- ZrNbRu2 (Fm-3m): AM05 cell volume per atom 16.1 Å³/atom
- NbMo2Rh (Ama2): r²SCAN cell volume per atom 15.8 Å³/atom
- CsSnH (Ama2): AM05 cell volume per atom 34.1 Å³/atom
- CsCl-type MnPd, (001) biaxial strain, ε = -1.2%: r²SCAN (remark: not the ground state) cell volume per atom 15.2 Å³/atom [experiment: unstrained MnPd (Pm-3m): volume 15.63 Å³/atom (diffraction)]
- Na2Li2CaP2 (R-3m), -1.6% [1-100] uniaxial strain: r²SCAN cell volume per atom 19.3 Å³/atom
- Sr2RuCuSi2 (P-4m2): GGA-PBEsol cell volume per atom 23.0 Å³/atom
- Ni5SbTe2 (I4/mmm): LDA cell volume per atom 16.0 Å³/atom
- Ga4PAs2Sb (P-4m2): r²SCAN cell volume per atom 23.5 Å³/atom
- MnNi3S4 (P-43m), (110) biaxial strain, ε = -2.25%: r²SCAN cell volume per atom 16.2 Å³/atom
- Zr2WGe2Si4 (C222): LDA cell volume per atom 15.4 Å³/atom
- PdSe2I6 (P-1), at a pressure of 4 GPa: vdW-DF3-opt1 cell volume per atom 29.8 Å³/atom
- ScPt2Ag (I4/mmm): rev-vdW-DF2 cell volume per atom 16.5 Å³/atom
- LaCo3Pd2 (Cmmm), -3% uniaxial strain along [010]: r²SCAN cell volume per atom 16.2 Å³/atom
- MoSiSb (P4/nmm): r²SCAN cell volume per atom 17.5 Å³/atom
- Cu2InSb2 (P-3m1): GGA-PBEsol cell volume per atom 21.6 Å³/atom
- L12 ZrPt3, (001) biaxial strain, ε = -0.75%: MACE-MPA-0 (machine-learned potential) cell volume per atom 16.5 Å³/atom [experiment: unstrained ZrPt3 (Pm-3m): volume 15.88 Å³/atom (diffraction)]